Calculated properties

Q: What does DFT-r2SCAN give for B4TaZr in P6/mmm (1 + 1 superlattice)?
A: The average volume per atom is 9.6 Å³/atom.

Task: estimate the DFT-PBEsol result for Ce2Ru2Zn in Immm.
Answer: average volume per atom 19.0 Å³/atom

Task: estimate the DFT-r2SCAN result for CdHg2S4Zn in I-42m.
Answer: average volume per atom 24.1 Å³/atom

Q: What does BEEF-vdW give for 3R-AgGaO2 (-1.5% uniaxial strain along [1-100])?
A: The average volume per atom is 12.6 Å³/atom.
Experiment gives unstrained AgGaO2 (Pna21) a volume of 13.59 Å³/atom (293 K, diffraction).

Task: estimate the DFT-HSE06 result for AuCoO2 in P6_3/mmc.
Answer: average volume per atom 10.9 Å³/atom

Task: estimate the DFT-HSE06 result for AuBaLaO4 in I4mm.
Answer: average volume per atom 16.2 Å³/atom

Task: estimate the PET-MAD-S 1.6 (machine-learned potential) result for MgSe2Zn in P3m1.
Answer: average volume per atom 24.6 Å³/atom

Task: estimate the r2SCAN+SOC result for AgCuZr in I4mm.
Answer: average volume per atom 17.1 Å³/atom

Task: estimate the DFT-PBEsol result for Sr2RuAlO6 in Fm-3m (remark: not the ground state).
Answer: average volume per atom 11.3 Å³/atom

Task: estimate the GFN1-xTB (tight binding) result for As3In4N in P3m1 (at 4.5 GPa).
Answer: average volume per atom 23.0 Å³/atom

Task: estimate the rVV10 result for 3R-MoSe2 in R3m (+1.5% uniaxial strain along [1-100]).
Answer: average volume per atom 21.5 Å³/atom

Q: What does DFT-HSE06 give for Ga3Mg3PdPt2 in P-62m?
A: The average volume per atom is 16.9 Å³/atom.

Task: estimate the HISS result for AuCu4 in I4/m.
Answer: average volume per atom 13.2 Å³/atom

Task: estimate the optB88-vdW result for Zr2PdAl3 in R-3m.
Answer: average volume per atom 17.7 Å³/atom

Q: What does MS1 give for Al3TaTi2 in P2/m?
A: The average volume per atom is 16.3 Å³/atom.

Q: What does rMS-RPBEl give for As2Ga2NSb in Imm2?
A: The average volume per atom is 21.2 Å³/atom.